AlBN2(010) surface (space group Pmc21), film thickness 5.0 Å; PBE; ionization energy 6.11 eV
Sb2SeTe2 (space group R3m), freestanding sheet, 3 monolayers; r2SCAN+D4 (remark: doubtful); ionization energy 5.37 eV
wurtzite aluminium phosphide(11-20) surface, film thickness 11.6 Å; rSCAN; ionization energy 6.11 eV
indium(II) sulfide (space group P63/mmc), freestanding sheet, 3 monolayers; PBEsol+D3(BJ); ionization energy 6.00 eV
calcium carbodiimide(11-20) surface (space group R-3m), film thickness 5.6 Å; r2SCAN; ionization energy 4.21 eV
corundum-type indium sesquioxide(0001) surface (space group R-3c), film thickness 7.3 Å; PBEsol; ionization energy 6.77 eV; vs experiment: In2O3 (Ia-3): ionisation energy 8.15 eV
rhombohedral perovskite lanthanum gallium oxide(11-20) surface, film thickness 5.5 Å; PBEsol+D3; ionization energy 5.92 eV
PbSnTe2 (space group R-3m), (11-20) surface, 4.5 Å film; HSE06; ionization energy 4.81 eV
monoclinic HfO2 (space group P21/c), (010) surface, 5.2 Å film; PBE (remark: doubtful: the cell's symmetry or starting geometry may have kept it from a lower structure); ionization energy 3.90 eV
α-gallium(III) nitride(10-10) surface, film thickness 5.6 Å; PBE+D3; ionization energy 5.59 eV; vs experiment: GaN (P63mc): ionisation energy 7.5 eV (p-type; sum of electron affinity and band gap)
In2AlPAs2 (space group Cm), (010) surface, 4.1 Å film; HSE06; ionization energy 5.79 eV
rutile TiO2 (space group P42/mnm), (110) surface, 6.5 Å film; LDA; ionization energy 7.83 eV; vs experiment: ionisation energy 8.2 eV ((110) face)
ordered Mg0.5Zn0.5O(11-20) surface (space group R3m), film thickness 8.2 Å; HSE06; ionization energy 6.68 eV
magnesium metagermanate(100) surface (space group C2/m), film thickness 21.3 Å; PBEsol; ionization energy 6.62 eV
ZrSSe (space group P-3m1), freestanding sheet, 4 monolayers; LDA; ionization energy 5.90 eV
rocksalt rubidium fluoride(001) surface, film thickness 11.5 Å; PBE+D3(BJ); ionization energy 5.68 eV
CuPt-ordered In0.5Ga0.5Sb(11-20) surface (space group R3m), film thickness 11.4 Å; PBE; ionization energy 4.52 eV
ilmenite sodium metaantimonate(11-20) surface, film thickness 8.0 Å; PBEsol; ionization energy 6.88 eV
Ga3P2As(110) surface (space group Cmc21), film thickness 11.4 Å; HSE06@PBE; ionization energy 5.65 eV
ordered Sn0.5Ge0.5(010) surface (space group P21/m), 6.6-Å-thick slab passivated with hydrogen; LDA; ionization energy 4.69 eV
Hf4TiSnS12 (space group P-1), freestanding sheet, 2 monolayers; rev-vdW-DF2; ionization energy 6.53 eV
vacancy-ordered double perovskite rubidium hexachloropalladate(IV) (space group Fm-3m), (111) surface plane, film thickness 11.4 Å; vdW-DF; ionization energy 6.54 eV
ordered InP0.6Sb0.4(100) surface (space group Imm2), film thickness 4.3 Å; r2SCAN; ionization energy 5.37 eV
rutile-type silicon dioxide(001) surface, film thickness 6.7 Å; PBE+D4; ionization energy 7.03 eV; vs experiment: SiO2 (amorphous): ionisation energy 9.4 eV